Calculated properties

DD-RSH-CAM with spin-orbit coupling predicts that Tl4SnS4 (P-421c) has a calculated Eg of 1.66 eV. In the lab, Tl4SnS4 (P21/c) shows a band gap of 1.31 eV. DFT-PBE predicts that Sr3Ag2Zn4Ga6 (I4/mmm) has a calculated Eg of 0.00 eV. DFT-HSE06 gives Ag3PSe4 (Pmn21) a calculated Eg of 1.42 eV. DFT-HSE06 predicts that Tl2Hg3S4 (Ibam) has a calculated Eg of 1.47 eV. When Tl2Hg3S4 (C2/c) is measured, the optical gap is 2.05 eV (at an unstated temperature). GW (G0W0@r2SCAN) predicts that RbLuMg3Se5 (R3m) has a calculated Eg of 3.92 eV. GW (G0W0@r2SCAN) gives IrSbTe (P213) (start: r²SCAN) a calculated Eg of 1.08 eV. r2SCAN+rVV10 predicts that W2Mo3Te6Cl6 (Cm) has a calculated Eg of 0.81 eV. DFT-r2SCAN predicts that Os3Al5 (P4/mmm) has a calculated Eg of 0.00 eV. DFT-HSE06 gives BaPbO2 (Pmn21) a calculated Eg of 2.88 eV. DFT-r2SCAN gives TaNi2 (Fd-3m) (no spin) a calculated Eg of 0.00 eV. DFT-PBE gives TmAg2In (Fm-3m) (remark: 4f levels left out) a calculated Eg of 0.00 eV. DFT-HSE06 gives CoMnSe2 (I-42d) a calculated Eg of 2.36 eV. DFT-PBE gives BaCu2SiSe4 (Ama2) a calculated Eg of 1.17 eV. When BaCu2SiSe4 (trigonal) is measured, the band gap is 2.62 eV (single crystal). r2SCANh gives NaYS2 (R-3m) a calculated Eg of 3.31 eV. As measured, NaYS2 (R-3m) has a band gap of 4.01 eV (doped, band edge in photoluminescence excitation). DFT-HSE06 gives LuSc2Te2Br5 (P-1) a calculated Eg of 1.16 eV. DFT-HSE06 gives KInI2 (R-3m) a calculated Eg of 3.20 eV. DFT-HSE06 predicts that NaLuS2 (R-3m) has a calculated Eg of 3.24 eV. DFT-HSE06 gives BiTaO4 (C2/c) a calculated Eg of 4.25 eV. When BiTaO4 (phase not stated) is measured, the band gap is 2.6 eV. r2SCANh predicts that Mg2HgP2 (R-3m) has a calculated Eg of 1.71 eV. r2SCAN+rVV10 gives AgSnCl7 (C2/m) a calculated Eg of 0.47 eV. DFT-r2SCAN predicts that Co3Be2P (P212121) (NSP calculation) has a calculated Eg of 0.00 eV. DFT-r2SCAN predicts that Mn2Ge (F-43m) has a calculated Eg of 0.00 eV. r2SCAN+U+rVV10 predicts that CsTi2Cl7 (P2/c) has a calculated Eg of 1.92 eV. DFT-HSE06 predicts that cinnabar-type HgO has a calculated Eg of 2.53 eV. When HgO (montroydite, Pnma) is measured, the band gap is 1.9 eV. GW (G0W0@r2SCAN) predicts that Ba3SrTa2O9 (P-3m1) has a calculated Eg of 5.55 eV. DFT-HSE06 gives CsNaH2 (P4/nmm) a calculated Eg of 3.70 eV. GW (G0W0@r2SCAN) gives TlRa2TaO6 (Fm-3m) (start: r²SCAN) a calculated Eg of 3.92 eV. r2SCAN+rVV10 predicts that Cs2BeTe2 (Ibam) has a calculated Eg of 2.78 eV. DFT-HSE06 predicts that PbHgF6 (P312) has a calculated Eg of 2.99 eV. DFT-HSE06 gives Ba2SrCl6 (P-6) a calculated Eg of 5.99 eV. DFT-r2SCAN predicts that LiAgI2 (I41/amd) has a calculated Eg of 1.85 eV. DFT-HSE06 predicts that Er2O2Se (P-3m1) (remark: 4f levels left out) has a calculated Eg of 3.13 eV.